mBEEF predicts that Ni₅MgBaP₂ [P4/mmm] has a DOS within ~0.2 eV of EF of 0.630 states/eV per atom.

r2SCAN meta-GGA gives orthorhombic CoMnSi [Pnma] (-1% [010] uniaxial strain) a lattice parameter along the a axis of 5.777 angstrom, a b of 3.668 angstrom, a c of 6.772 angstrom, a ρ of 6.570 g/cm³, a ⟨dNN⟩ of 2.337 angstrom and a minimum first-shell distance around Si of 2.237 angstrom. In experiments on CoMnSi (Pnma), a = 5.863, b = 3.689, c = 6.859 Å (polycrystal, 295 K, X-ray diffraction, on the paper's own axes).

DFT-LDA gives ReNb₈ [I4/mmm] a DOS within ~0.2 eV of EF of 1.072 states/eV per atom.

HSE06 hybrid DFT predicts that Li₃Pt₄Mn [Pmmm] has a net magnetic moment μ of 0.6 μB per atom.

r²SCAN+D3(BJ) gives Ga7AlS8 [P3m1] a hole effective mass (harmonic mean over directions) of 0.617 m_e, a Hill shear modulus of 22.63 GPa, a Young's modulus (Voigt–Reuss–Hill average) of 56.08 GPa, a single-crystal elastic constant C11 of 123.6 GPa and a single-crystal elastic constant C12 of 32.60 GPa.

r²SCAN+rVV10 predicts that 3R-MoS₂ (shear strain of +3% between the [11̄00] and [0001] directions) has a hole effective mass (harmonic mean over directions) of 0.762 m_e. In the lab, unstrained MoS2 (2H, P63/mmc) shows a hole mass of 0.8 m_e (in the basal plane, 20 K, ARPES).

r2SCAN meta-GGA gives PtPdSr₆Ba₄ [Pmmm] (remark: doubtful: it includes the strain energy of another functional's geometry) a formation enthalpy of -0.3 eV per atom.

DFT (PBEsol) predicts that TlRhFeZr [F4̄3m] has a wavenumber of the lowest-lying optical phonon at the Brillouin zone centre (negative if imaginary) of 159.1 cm-1.

PET-OMat-S (machine-learned potential) gives B6PAs3Sb2 [P3m1] (remark: without LO-TO splitting) a highest phonon wavenumber at q = 0 (without LO–TO splitting) of 746 cm-1.

DFT (PBEsol) predicts that ZrAl₂PbO₆ [R32] has a formation enthalpy of -2.6 eV per atom.

PET-OMat-S (machine-learned potential) gives CuMo₂Al₃ [P4/mmm] (remark: without LO-TO splitting) a highest phonon wavenumber at q = 0 (without LO–TO splitting) of 348 cm-1.

DD-r²SCANH gives C3H20N4O10 [Fmm2] a theoretical minimum direct band gap of 9.364 eV.

SCAN+rVV10 predicts that RuScNaH₆ [F4̄3m] has an electron band mass of 0.84 m_e.

DFT (PBEsol) predicts that La₂NaO₃H [Immm] has a theoretical minimum direct band gap of 2.528 eV.

mBEEF predicts that AlAgSe₂ [Amm2] (remark: doubtful: it includes the strain energy of another functional's geometry) has a total-energy difference E − E(ordered I4̄2d) of 155.5 meV atom⁻¹.

DFT (PBEsol) predicts that Rb2SnPbAsBi [P3m1] (P3m1 order with 50% unlike pairs) has a formation enthalpy of -0.3 eV per atom.

rVV10 predicts that CBr₃F [Pnma] (at 3 GPa) has a hole effective mass (harmonic mean over directions) of 2.141 m_e.

rVV10 gives C16H4Cl4N4 [P-1] (+1% biaxial strain in the (001) plane) a strain energy Es of 0.137 meV atom⁻¹ and a ⟨σ∥⟩ (tension positive) of 0.187 GPa.

optB86b-vdW gives ordered CsI₁.₅Br₀.₅ [C2/m] a theoretical bandgap energy of 1.1 eV.

r2SCAN meta-GGA predicts that AlY₂Si [Amm2] has a polycrystalline transverse sound velocity of 3.715 km/s and an elastic Debye temperature θD of 427.0 K.

DFT (PBEsol) predicts that Au5Zn3 [P4/mmm] (at 10 GPa) has a DOS within ~0.2 eV of EF of 0.231 states/eV per atom.

PET-OMat-S (machine-learned potential) gives Pd₂WTiSi₂ [P2₁/m] (remark: without LO-TO splitting) a highest phonon wavenumber at q = 0 (without LO–TO splitting) of 389 cm-1.

HSE06 hybrid DFT predicts that RbNCO [R3m] (at the lattice parameters of KNCO) (remark: without LO-TO splitting) has a highest phonon wavenumber at q = 0 (without LO–TO splitting) of 2291 cm-1.

r2SCAN meta-GGA predicts that Al₂PtNiCo₃Ti₃ [Cm] (-3.6% [010] uniaxial strain) has a lattice parameter along the a axis of 13.04 angstrom, a b of 4.043 angstrom, a c of 5.232 angstrom, a ρ of 7.943 g/cm³, a ⟨dNN⟩ of 2.497 angstrom and a minimum first-shell distance around Pt of 2.564 angstrom.